DFT results

1. TiZrBa2O6 (#123), [110] axis strained uniaxially by +3%: r²SCAN average volume per atom 14 A^3/atom
2. thortveitite-type Mg2As2O7 (C2/m), -1% biaxial strain in the (001) plane: SevenNet-0 (machine-learned potential) average volume per atom 12 A^3/atom [observed: unstrained Mg2As2O7 (C2/m): volume 11.77 Å³/atom (diffraction)]
3. NiAgCu4Al2 (R3m), +1.6% uniaxial strain along [11-20]: PET-OMat-S (machine-learned potential) average volume per atom 13 A^3/atom
4. GaCsOS (#25): PBEsol average volume per atom 23 A^3/atom
5. Zn2ScAu (#225): PET-MAD-S 1.6 (machine-learned potential) average volume per atom 16 A^3/atom
6. RhCu2Al3 (Fmm2), at 10 GPa: r²SCAN average volume per atom 13 A^3/atom
7. wurtzite SiGe (P63mc), +1% biaxial strain in the (0001) plane: PBEsol average volume per atom 22 A^3/atom
8. rock-salt lead selenide, [111] axis strained uniaxially by -3%: PBE average volume per atom 30 A^3/atom [observed: unstrained PbSe (Fm-3m): volume 28.45 Å³/atom (120 K, diffraction)]
9. GaAlBi2 (P3m1): LDA average volume per atom 31 A^3/atom
10. gamma-Y2Si2O7 (P21/c): SevenNet-0 (machine-learned potential) average volume per atom 13 A^3/atom [observed: Y2Si2O7 (C2/m): volume 12.92 Å³/atom (280 K, diffraction)]
11. TaLi2PO6 (#83), 2 GPa: PBE average volume per atom 10 A^3/atom
12. PtCo3Fe2 (#65), [001] axis strained uniaxially by -1%: EAM (force field) average volume per atom 11 A^3/atom
13. CuRbO (#139): PBE+D3(BJ) average volume per atom 22 A^3/atom [observed: volume 22.04 Å³/atom (diffraction)]
14. ScY2BN4 (#139): PBE average volume per atom 13 A^3/atom
15. TaHfC2 (#123): TPSS average volume per atom 12 A^3/atom
16. NiO (R-3m): LDA average volume per atom 8 A^3/atom [observed: NiO (Fm-3m): volume 9.11 Å³/atom (diffraction)]
17. wurtzite gallium nitride, under biaxial strain of +1.5% in the (0001) plane: LDA average volume per atom 11 A^3/atom [observed: unstrained GaN (P63mc): volume 11.52 Å³/atom (diffraction)]
18. ZnCdS2 (#6), under biaxial strain of +0.75% in the (001) plane: Stillinger-Weber (force field) average volume per atom 22 A^3/atom
19. TiZrSrBaO6 (#47): r²SCAN average volume per atom 13 A^3/atom
20. AgCu5Sb2 (Amm2), +2% biaxial strain in the (001) plane: PBE average volume per atom 16 A^3/atom
21. lead zirconate (#38), under biaxial strain of -0.8% in the (001) plane: PBEsol average volume per atom 14 A^3/atom [observed: unstrained PbZrO3 (Amm2): volume 14.36 Å³/atom (diffraction)]
22. monoclinic indium monoselenide, under biaxial strain of +1.5% in the (010) plane: PET-OMAD-S+D3(BJ) (machine-learned potential) average volume per atom 24 A^3/atom
23. La2TaNbO8 (P2), +1% uniaxial strain along [001]: PBEsol average volume per atom 14 A^3/atom
24. lithium indium oxide (#187): MACE-MPA-0 (machine-learned potential) average volume per atom 13 A^3/atom